DFT results

Q: What does r2SCAN+U give for CuPtO3 (P-1)?
A: The density is 9.41 g/cm³ and the energy above competing phases is 58 meV/atom.

Q: What does r²SCAN give for a KTlIn2Ta3WO12(1-10) slab (P-1)?
A: The surface energy is 0.97 J/m².

Q: What does the study of a defect (r2SCAN, against HSE06's band edges) give for an oxygen-site vacancy in CsTlMgSnO4 (R3)?
A: The defect's formation energy in mid-gap, under the growth that favours it is 1.20 eV.

Q: What does GGA-PBEsol give for CsPaO3 (Pm-3m)?
A: The net moment is 0.00 μB per atom.

Task: estimate the r2SCAN+rVV10 result for CsRh4Pd6Zn4As4 (I4/mmm).
Answer: volume 17.1 Å³ per atom

Q: What does r2SCAN+rVV10 give for AgSnBr3 (R3c)?
A: The volume is 31.1 Å³ per atom.

Q: What does r²SCAN give for a Sc2InB3(0001) slab (P-3m1)?
A: The surface energy is 0.41 J/m².

Task: estimate the r2SCAN+U result for YBi11W4Te4O42 (P1).
Answer: volume 13.3 Å³ per atom

Task: estimate the r2SCAN+rVV10 result for K4Hg2PoSe (R-3m).
Answer: volume 33.0 Å³ per atom

Task: estimate the r2SCANh result for Au2In22ZrGe8S44 (P-1) (NSP calculation).
Answer: calculated band gap 1.71 eV

Task: estimate the r²SCAN result for YAgSn2 (P4/mmm).
Answer: volume 23.5 Å³ per atom

Q: What does HSE06 (on a learned potential's structures, which DFT didn't relax again where its forces were small, with any size correction from that potential's own relaxations, and in HSE06's lattice) give for LaLuTiO5 (Pnma) (ion: O, by: vacancy, directions: 1)?
A: The migration barrier for O by vacancies along the easiest path, by HSE06 is 0.22 eV.

Q: What does r2SCAN+U give for Ni2SnO4 (Fd-3m)?
A: The largest atomic moment is 1.70 μB, the magnetisation is 0.00 T and the lead of parallel spins over the best other order is -4 meV per magnetic atom.

Task: estimate the GW (G0W0@r2SCAN) result for Li2SiTeSe2 (Cmc2_1) (start: r²SCAN).
Answer: calculated band gap 3.53 eV

Q: What does r²SCAN give for BaSrSc2Rh4 (P4/mmm)?
A: The bulk modulus is 86 GPa.

Task: estimate the r²SCAN result for a WFeGe(110) slab (F-43m) (NSP calculation).
Answer: work function 4.62 eV

Q: What does r²SCAN give for a hexagonal dinickel silicide(0001) slab (NSP calculation)?
A: The surface energy is 1.93 J/m².

Q: What does r2SCAN+rVV10 give for Zn3MoO6 (P-42_1m)?
A: The net moment is 0.00 μB per atom.

Task: estimate the r²SCAN result for Sc4AsS4 (I4/m).
Answer: volume 20.2 Å³ per atom

Task: estimate the r²SCAN result for TbNiIn (P-62m).
Answer: energy of formation -0.56 eV per atom

Q: What does a hydrogen-like model (on r2SCAN+rVV10's band mass) give for oxygen at the nitrogen position in ZnIn2SnN4 (I-4) (remark: a hydrogen-like estimate)?
A: The dopant donor level below the conduction-band bottom is 0.00 eV and the defect's deepest level, from the nearer band edge is 0.00 eV.

Task: estimate the r2SCAN+rVV10 result for Sn12V5S22 (P-1) (remark: the magnetic order is undecided).
Answer: net moment 0.15 μB per atom

Q: What does r2SCAN+U give for LiMg14Ni4TcO20 (P-1)?
A: The net moment is 0.03 μB per atom.

Task: estimate the r²SCAN result for TiCuSi (Pnma).
Answer: volume 13.6 Å³ per atom

Task: estimate the r2SCAN+rVV10 result for Na5InC12(BH4)2 (P2_1/m).
Answer: net moment 0.00 μB per atom

Task: estimate the HSE result for Ge3B7As3N7 (P3).
Answer: calculated least direct gap 2.14 eV and calculated band gap with spin-orbit coupling 1.76 eV

Task: estimate the r²SCAN result for a VNi12AuZn2(101) slab (I4/mmm).
Answer: surface energy 2.18 J/m²

Q: What does r²SCAN give for a Cu2NiAl(111) slab (P4mm) (NSP calculation)?
A: The surface energy is 1.79 J/m².

Q: What does a search for surface states (r2SCAN) give for AgAl3AsPS2 (Pmc2_1)?
A: The calculated part of the gap that surface states fill is 0.04 eV, the calculated reach of filled surface states into the gap is 0.04 eV and the calculated reach of empty surface states into the gap is 0.00 eV.

Task: estimate the an estimate of Ce³⁺'s light (PBEsol ΔSCF and a learned potential's force constants) result for GdLu2Al5O12 (I-42d).
Answer: estimated Stokes shift of Ce³⁺ 0.17 eV and estimated width of each of Ce³⁺'s two emission bands at 300 K 178 meV

Task: estimate the r²SCAN result for Mg3Ni2 (P21/m).
Answer: calculated band gap 0.00 eV

Task: estimate the HSE result for Na2TlVO4 (I-42m).
Answer: calculated least direct gap 4.44 eV